First-principles data

Calculations on YPd in Pnma, orthorhombic with r2SCAN yield a shear modulus of 28.0 GPa, a Young's modulus of 76.1 GPa, a lateral contraction ratio ν of 0.36, a mass per unit volume of 7.29 g/cm3, a K of 88.1 GPa and an elastic anisotropy index Aᵁ of 0.47.
With r2SCAN, we obtain for Y₄PtIn₃ in P4/mmm, tetragonal a shear modulus of 27.5 GPa, a Young's modulus of 73.1 GPa, a lateral contraction ratio ν of 0.33, a mass per unit volume of 7.37 g/cm3, a K of 70.1 GPa and an elastic anisotropy index Aᵁ of 1.9.
In experiments on LaAg (Pm-3m), the bulk modulus is 48.9 GPa (270 K, from measured elastic constants). With r2SCAN, we obtain for CsCl-type LaAg in Pm3̄m, cubic a shear modulus of 18.0 GPa, a Young's modulus of 48.6 GPa, a lateral contraction ratio ν of 0.35, a mass per unit volume of 7.37 g/cm3, a K of 55.4 GPa and an elastic anisotropy index Aᵁ of 0.34.
Calculations on ThRh2 in P63/mmc with r2SCAN yield a shear modulus of 31.4 GPa, a Young's modulus of 88.3 GPa, a lateral contraction ratio ν of 0.41, a mass per unit volume of 12.8 g/cm3, a K of 155 GPa and an elastic anisotropy index Aᵁ of 1.1.
Calculations on Nb₂FeRuSb₂ in Pm, monoclinic with r2SCAN yield a shear modulus of 78.7 GPa, a Young's modulus of 206 GPa, a lateral contraction ratio ν of 0.31, a mass per unit volume of 8.80 g/cm3, a K of 179 GPa and an elastic anisotropy index Aᵁ of 0.10.
With r2SCAN, we obtain for LaIr₃Pd₂ in P6/mmm, hexagonal a shear modulus of 81.1 GPa, a Young's modulus of 215 GPa, a lateral contraction ratio ν of 0.33, a mass per unit volume of 14.4 g/cm3, a K of 206 GPa and an elastic anisotropy index Aᵁ of 0.21.
Calculations on Ta₂MnRu in Fm3̄m, cubic with r2SCAN yield a shear modulus of 105 GPa, a Young's modulus of 278 GPa, a lateral contraction ratio ν of 0.32, a mass per unit volume of 14.4 g/cm3, a K of 263 GPa and an elastic anisotropy index Aᵁ of 0.04.
With r2SCAN, we obtain for V₄GePN₂ in P6̄m2, hexagonal a shear modulus of 89.6 GPa, a Young's modulus of 226 GPa, a lateral contraction ratio ν of 0.26, a mass per unit volume of 6.08 g/cm3, a K of 156 GPa and an elastic anisotropy index Aᵁ of 0.32.